In experiments on BPO4 (I-4), the volume is 10.38 Å³/atom (diffraction). We ran WC on cristobalite-like BPO<sub>4</sub> and found that its mean atomic volume is 10.7 Å^3/atom.
When trigonal PdK<sub>2</sub>C<sub>2</sub> (space group No. 164) (-1.5% (10-10) biaxial strain) is calculated with PBEsol, the mean atomic volume is 23.1 Å^3/atom.
When layered NiLiO<sub>2</sub> (space group No. 166) (+0.75% (0001) biaxial strain) is calculated with PBE, the mean atomic volume is 8.7 Å^3/atom.
When rhombohedral Co<sub>3</sub>RuGeSi<sub>3</sub> (space group No. 146) (+1.5% (0001) biaxial strain) is calculated with PBEsol, the mean atomic volume is 11.8 Å^3/atom.
When tetragonal CuHgAs (space group No. 129) (at a pressure of 6 GPa) is calculated with r2SCAN, the mean atomic volume is 17.3 Å^3/atom.
We ran LDA on trigonal ordered CdS<sub>0.5</sub>Se<sub>0.5</sub> (space group No. 156) and found that its mean atomic volume is 25.7 Å^3/atom.
When tetragonal WMoO<sub>5</sub> (space group No. 107) (at a pressure of 15 GPa) is calculated with PET-OMAD-S (machine-learned potential), the mean atomic volume is 15.3 Å^3/atom.
When Ag3Cu3Sn2 (space group Pmm2) is calculated with PBEsol, the mean atomic volume is 16.1 Å^3/atom.
We ran PET-OMAD-S (machine-learned potential) on Ag2Ge2O3 (space group R-3m) (at 3 GPa) and found that its mean atomic volume is 13.7 Å^3/atom.
When hexagonal PbSb (space group No. 191) is calculated with r2SCAN, the mean atomic volume is 30.5 Å^3/atom.
When Te (P3121) is measured, the volume is 34.00 Å³/atom (diffraction). We ran r2SCAN+D3(BJ) on trigonal Te (space group P3121) and found that its mean atomic volume is 33.9 Å^3/atom.
When tetragonal CoMo<sub>9</sub>B<sub>6</sub> (space group No. 87) is calculated with PBE, the mean atomic volume is 11.5 Å^3/atom.